{"formula": "I-Cu2MoS4", "sg": "I-42m, No. 121", "xc": "hybrid DFT (HSE06)", "calculated direct band gap [eV]": 2.28}
{"formula": "LiCaP", "sg": "P6_3/mmc, No. 194", "xc": "hybrid DFT (HSE06)", "calculated direct band gap [eV]": 2.36}
{"formula": "TlF-I", "xc": "hybrid DFT (HSE06)", "calculated direct band gap [eV]": 3.98, "calculated band gap with SOC [eV]": 3.65}
{"formula": "W3Se4S2", "sg": "P-6m2", "xc": "hybrid DFT (HSE06)", "calculated direct band gap [eV]": 1.19}
{"formula": "KBr2Cl", "sg": "C2/m, No. 12", "xc": "hybrid DFT (HSE06)", "calculated direct band gap [eV]": 2.93}
{"formula": "ZnAl2GeN4", "sg": "I-4, No. 82", "xc": "r2SCAN+rVV10", "calculated direct band gap [eV]": 3.23}
{"formula": "KAsS2", "sg": "Cc, No. 9", "xc": "hybrid DFT (HSE06)", "calculated direct band gap [eV]": 2.81}
{"formula": "MgZrNi2Bi2", "sg": "I-42d, No. 122", "xc": "hybrid DFT (HSE06)", "calculated direct band gap [eV]": 0.34}
{"formula": "La2CoMnO6", "sg": "C2/m, No. 12", "xc": "hybrid DFT (HSE06)", "calculated direct band gap [eV]": 2.90}
{"formula": "AlSeCl", "sg": "P2_1/c, No. 14", "xc": "hybrid DFT (HSE06)", "calculated direct band gap [eV]": 5.01}
{"formula": "Li2CoO2F", "sg": "P-3m1, No. 164", "xc": "r2SCAN+U", "calculated direct band gap [eV]": 3.06}
{"formula": "Ba2YTaO6", "sg": "I4/m, No. 87", "xc": "DFT (r2SCAN)", "calculated direct band gap [eV]": 4.10, "measured": "Ba2YTaO6 (Fm-3m): band gap 4.6 eV (powder, diffuse reflectance)"}